DFT results

When EuCd2P2 (P-3m1) is measured, the saturation moment per atom is 1.38 μB (trigonal CaAl2Si2-type, 1.8 K, magnetometry). With DFT-r2SCAN, we obtain for EuCd2P2 [P-3m1, #164] (remark: the magnetic order is undecided) a magnetic moment per atom of 1.4 μB/atom.
Calculations on 0.1% Y-doped Al with 200 nm grains and Σ5(310) GBs with VASP (PBEsol) with Borisov's relation yield a host-metal activation energy in the covered boundary of 1.30 eV, a grain-interior solute concentration of 0.036 at%, a segregation energy E_seg of -1.34 eV and a common logarithm of the failure time tf in hours of 3.61.
Experimentally, KHgF3 (Cmmm) has a volume of 17.15 Å³/atom (diffraction). Calculations on KHgF3 [Pnma, #62] with DFT-r2SCAN yield a volume of 17 Å³ per atom.
With DFT-r2SCAN, we obtain for RbLaV2O7 [P63/mmc, #194] a volume of 22 Å³ per atom.
Calculations on La3BiO4I4 [P4mm, #99] with DFT-r2SCAN yield a volume of 27 Å³ per atom.
Calculations on Sr2PBr [R-3m, #166] with r2SCAN+rVV10 yield a volume of 31 Å³ per atom.
With DFT-r2SCAN, we obtain for interstitial H in GdNiIn [P-62m] a binding energy of a single interstitial H atom of 0.80 eV, a ΔV on adding one H atom of 1.8 Å^3 and a M_tot(host cell + one H atom) − M_tot(host cell) of -0.28 μB.
When PbF2 (Fm-3m) is measured, the band gap is 5.0 eV (CaF2 type, approximate). Calculations on cubic lead fluoride with r2SCAN+rVV10 yield a calculated direct band gap of 5.03 eV.
Calculations on CuScO2 grown in a hydrogen ambient (10^−1 bar, 450 °C, anion share 1, Cu share 1) with Mg at a doping level of 10^16.6 cm⁻³ and given a post-growth anneal at 450 °C with our DFT code (r2SCAN) (remark: hydrogen from H2 or its compound with the anion, whichever gives it the lower chemical potential) yield an acceptor binding energy of 0.256 eV.
Calculations on RaPtSi [P21/c] with DFT-r2SCAN yield an enthalpy of formation of -0.9 eV per atom.
With VASP (r2SCAN), we obtain for Si-doped GaAs (1×10¹³ cm⁻³) under −0.31% strain a BE of 25.7 meV, a root-mean-square radius √⟨r²⟩ of 3.82 nm and a freezeout temperature of 33.3 K.
With DFT-r2SCAN, we obtain for CsRbNa4O3 [I4mm, #107] a volume of 18 Å³ per atom.
With our DFT code (PBEsol), we obtain for Si: silicon with 2 C, 1 Ge and 1 H added, and 1 Si removed, in charge state −1, structure 710062 an energy relative to the initial configuration of -1.43 eV.
Calculations on KNb3O3 [Pm-3m, #221] with DFT-r2SCAN yield a magnetic moment per atom of 0.0 μB/atom.
When CuH (P63mc) is measured, the density is 6.39 g/cm³ (wurtzite). Calculations on wurtzite copper hydride with r2SCAN+rVV10 yield a density ρ of 6.89 g/cm3, a decomposition energy (negative if stable) of 114 meV atom⁻¹ and a cohesive energy per atom of 3.12 eV per atom.
Experiment gives UOF4 (R3m) a volume of 15.56 Å³/atom (diffraction). With r2SCAN+rVV10, we obtain for UOF4 [R3m] a volume of 16 Å³ per atom.
As measured, GaS (P63/mmc) has a smallest direct gap of 2.92 eV (modulated reflectance at room temperature). Calculations on beta-GaS [P63/mmc] with DFT-HSE06 yield a calculated direct band gap of 2.76 eV.
With DFT-r2SCAN, we obtain for GaAcO3 [Pm-3m] a density ρ of 9.33 g/cm3 and a cohesive energy per atom of 5.94 eV per atom.
With VASP (PBEsol with hybrid band edges), we obtain for GaP doped to 10^17.7 cm⁻³ with beryllium, grown at 700 °C in 10^−2 bar of hydrogen with the anion chemical potential a fraction 0.7 of the way from the anion-poor to the anion-rich limit, and subsequently annealed at 500 °C (remark: in holes, at the solubility limit) a log₁₀ of the upper limit on doping in cm⁻³ of 18.23.
Calculations on the NV⁻ center in diamond with Ge at the cap site under (−1.48, +0.27, +0.37)% strain with r2SCAN energies of spin-polarised determinants yield a singlet energy relative to the triplet of 0.18 eV.
In the lab, ThNi (Pnma) shows a volume of 21.84 Å³/atom (diffraction). Calculations on ThNi [I41/amd, #141] with DFT-PBE yield a volume of 22 Å³ per atom.
Calculations on 475 °C-grown WS2 + 50% WSe2 alloy (anion share 0.7, Nb dopant at 10^19.6 atoms/cm³) with VASP (PBEsol with hybrid band edges) (remark: in holes, at the solubility limit) yield a log₁₀ of the upper limit on doping in cm⁻³ of 19.40.
Calculations on the (1 1 1) CsCl-type LaZn surface with DFT-PBE yield a γ_surf of 0.9 J/m2.
Calculations on Ca5Sb3Cl [P63/mcm, #193] with DFT-r2SCAN yield a calculated band gap of 0.2 eV.